DFT results

| compound | space group | functional | remark | result | lab value |
|---|---|---|---|---|---|
| Tl$_{4}$SiS$_{4}$ | Cc, no. 9 | PBE | - | total magnetic moment per atom 0.00 Bohr magnetons per atom | - |
| Lu3CuSiS7 | R3 | r2SCANh | - | computed band-gap energy 2.53 eV | - |
| La2HfO5 | Cmcm | PBE | - | total magnetic moment per atom 0.00 Bohr magnetons per atom | - |
| AlMoO$_{4}$ | C2/m, no. 12 | r2SCAN+U | - | G 146.5 GPa; Young's modulus 369 GPa | - |
| TiTaCo$_{2}$ | Fm-3m, no. 225 | PBE | - | enthalpy of formation -0.26 eV per atom | - |
| K$_{3}$BeH$_{5}$ | I4/mcm, no. 140 | a fit to the RPA's screening (on r2SCAN's bands) | - | inverse screening radius 1.22 Å⁻¹ | - |
| KNdO$_{2}$ | R-3m, no. 166 | HSE06 | 4f levels left out | computed E$_{g}$^dir 5.19 eV | - |
| Cs$_{3}$NiCl$_{5}$ | I4/mcm, no. 140 | r2SCAN+U | - | ρ 3.36 g/cm^3 | - |
| ordered Cs$_{0.5}$Rb$_{0.5}$SnI$_{3}$ | Fm-3m, no. 225 | HSE06 | - | computed band-gap energy 0.48 eV | Cs0.5Rb0.5SnI3 (alloy, Pnma): band gap 1.5 eV (film, photoluminescence peak) |
| Co4PrB4 | P42/n | PBE | - | ρ 7.32 g/cm^3; decomposition energy ΔE$_{d}$ (compound minus competing phases) -4 meV/atom; DOS(E$_{F}$) 0.48 per eV per atom | - |
| SrSnO$_{3}$ | R-3, no. 148 | r2SCANh | - | enthalpy of formation -2.41 eV per atom | - |
| ZrMoPd$_{6}$ | P6$_{3}$/mmc, no. 194 | r2SCAN | - | maximum local moment m$_{max}$ 1.82 μ_B; saturation magnetisation μ_0M_s 0.22 T; magnitude of the spin polarization at the Fermi level 77 %; energy by which FM order is favored over the best competing order 66 meV per magnetic atom | - |
| BaAg$_{2}$MnV$_{2}$O$_{8}$ | P-3, no. 147 | r2SCAN+U | the magnetic order is undecided | maximum local moment m$_{max}$ 4.18 μ_B; saturation magnetisation μ_0M_s 0.30 T; energy by which FM order is favored over the best competing order 0.0 meV per magnetic atom | - |
| ScV$_{2}$B$_{4}$ | Immm, no. 71 | r2SCAN | - | total magnetic moment per atom 0.00 Bohr magnetons per atom | - |
| half-Heusler LiMgSb | F-43m, no. 216 | HSE06 | - | computed band-gap energy 1.68 eV | - |
| ScPtAl | P-6m2 | r2SCAN | - | ρ 8.37 g/cm^3; decomposition energy ΔE$_{d}$ (compound minus competing phases) 188 meV/atom; cohesive energy (E$_{coh}$) 5.48 eV per atom; DOS(E$_{F}$) 0.60 per eV per atom | - |
| Tl$_{2}$Cu$_{2}$HfSe$_{4}$ | C222, no. 21 | HSE06 | - | computed band-gap energy 2.06 eV | - |
| Ca$_{2}$Mn$_{3}$O$_{8}$ | C2/m, no. 12 | r2SCAN+U+rVV10 | - | enthalpy of formation -2.43 eV per atom | - |
| Ba2YMoO6 | Fm-3m | r2SCAN | - | ρ 6.23 g/cm^3; decomposition energy ΔE$_{d}$ (compound minus competing phases) -19 meV/atom; cohesive energy (E$_{coh}$) 6.16 eV per atom; DOS(E$_{F}$) 0.29 per eV per atom | - |
| Cs$_{2}$AgYCl$_{6}$ | Fm-3m, no. 225 | HSE06 | - | computed band-gap energy 5.37 eV | - |
| NaGeCl3 | R3c | G0W0 from r2SCAN, before the exciton | - | computed G0W0 band gap without excitonic effects 5.84 eV | - |
| ordered GaSe$_{0.5}$S$_{0.5}$ | P6$_{3}$mc, no. 186 | G0W0 with the Wannier-Mott model (from r2SCAN) | with the Wannier-Mott model standing in for that equation | computed optical band gap (G0W0-BSE) 2.50 eV | - |
| Th$_{2}$Ir$_{2}$In | P4/mbm, no. 127 | r2SCAN | - | total magnetic moment per atom 0.00 Bohr magnetons per atom | - |
| LuCr$_{2}$Ge$_{2}$ | I4/mmm, no. 139 | r2SCAN | - | volume per atom 17.4 Å³/atom | - |
| Ba$_{3}$FeO$_{5}$ | Ibam, no. 72 | r2SCAN+U | - | enthalpy of formation -2.51 eV per atom | - |
| Cr$_{2}$TiO$_{6}$ | P4$_{2}$/mnm, no. 136 | r2SCAN+U | - | total magnetic moment per atom 0.44 Bohr magnetons per atom | - |
| antifluorite Ag$_{2}$Te | Fm-3m, no. 225 | r2SCAN+rVV10 | - | enthalpy of formation -0.01 eV per atom | Ag2Te (P21/c): formation enthalpy -0.124 eV/atom (298.15 K) |
| Zr3Cu2Zn4 | I41/amd | r2SCAN | - | total magnetic moment per atom 0.39 Bohr magnetons per atom | - |
| BaZn$_{2}$(PO$_{4}$)$_{2}$ | P321, no. 150 | Slack's formula on r2SCAN's elastic constants | - | lattice thermal conductivity at 300 K from the Slack model 0.7 W/(m·K) | - |
| ZrNI | Amm2 | r2SCAN+rVV10 | - | enthalpy of formation -1.61 eV per atom | - |
| SrEuPI | C2/m, no. 12 | r2SCAN | - | volume per atom 33.5 Å³/atom | - |
| Zr$_{2}$SiO$_{6}$ | C2/c, no. 15 | r2SCAN | - | total magnetic moment per atom 0.00 Bohr magnetons per atom | - |